Formula, Space group, System, Functional, Remark, Result, measured
Mg4MnO5, R-3m, "neutral O vacancy defect (site 2 of 3), 40-atom cell", DFT (PBE), "doubtful: the moment doesn't fit the electron count, so bands are partly filled on this k-mesh", total spin magnetic moment of the cell 18.87 Bohr magnetons; maximum local spin moment 4.396 Bohr magnetons, -
Ta2WPtSi3Ge, Pm, -, DFT (PBE), -, DOS within ~0.4 eV of E_F 0.577 states/eV per atom, -
MgZnIn4O8, F-43m, -, SevenNet-0 (machine-learned potential), -, Voigt–Reuss–Hill shear modulus 48.46 GPa; VRH Young's modulus 129.4 GPa; frequency of the highest optical mode at Γ in the computed cell 560.3 cm-1; alloy formation enthalpy from the Fd-3m parent compounds MgIn2O4 and ZnIn2O4 -0.226 meV/atom; ν_H 0.335; v_L (polycrystal) 5.684 km s⁻¹, -
MgSnGe2O4, Amm2, -, rVV10, -, heat of formation -1.57 eV/atom, -
TiSiO4, C2, "Ta on the Ti site, 1 in 6", DFT (PBE), doubtful: it includes the strain energy of another functional's geometry, substitution energy 2.10 eV, -
AuIn2, P4/nmm, "neutral In vacancy defect (next to 1 Au and 12 In), 24-atom cell, In-rich", DFT (LDA), doubtful: it includes the strain energy of another functional's geometry, formation energy E_f 0.75 eV, -
AlB3P2Sb2, Cmm2, "Ge substituting for B (next to 2 P and 2 Sb), 1 in 12", DFT (r2SCAN), -, length of lattice vector a 7.388 Å; unit cell dimension b 7.358 Å; unit-cell parameter c 5.183 Å; average distance from the dopant site to its 4 nearest neighbors 2.543 Å; relative change in volume per atom 3.264 %, -
Ge2SSe, Pmc21, "2D sheet, 1 layer", PBE0@PBE, -, calculated E_gap 2.44 eV, "bulk Ge2SSe (alloy, Pnma): band gap 1.38 eV (polarised absorption and photoreflectance)"
AlZn, Pmma, -, SevenNet-0 (machine-learned potential), -, ΔE_mix vs. P63/mmc Al and P63/mmc Zn 25.31 meV/atom, -
SrPb2Al3Ge3H3, R3, -, DFT (r2SCAN), -, ρ 5.662 g cm⁻³; average distance from each atom to its closest neighbor 2.110 Å; length of lattice vector a 7.282 Å; unit-cell parameter c 15.40 Å; Sr–neighbour distance averaged over the 3 closest atoms 2.461 Å; Pb–neighbour distance averaged over the 3 closest atoms 2.601 Å, -
AuBe, P213, "Ag on the Au site, 1 in 16", DFT (PBEsol), -, length of lattice vector a 4.659 Å; average distance from the dopant site to its 7 nearest neighbors 2.538 Å; relative change in volume per atom -0.026 %, -
ferroelectric orthorhombic HfO2, -, "(100)-oriented surface, 5.2 Å film", DFT (PBEsol), -, CBM depth below vacuum 3.28 eV, HfO2 (phase not stated): electron affinity 2.7 eV
bcc In, -, "(110)-oriented surface, 21.5 Å film", DFT (PBE), -, work function φ 3.84 eV, In (I4/mmm): work function 4.2 eV
anatase-type SnO2, I41/amd, "(100) surface, 6.0 Å film", HSE06@PBE, -, calculated E_gap 2.95 eV, SnO2 (P42/mnm): band gap 3.5 eV (n-type electrode)
Sn3Si5, P-43m, -, MS2, -, direction-averaged hole mass m_h (harmonic mean) 0.182 m₀, -
Mo2SSe3, Pmn21, "2D sheet, 2 layers", rev-vdW-DF2, doubtful, CBM depth below vacuum 4.61 eV, -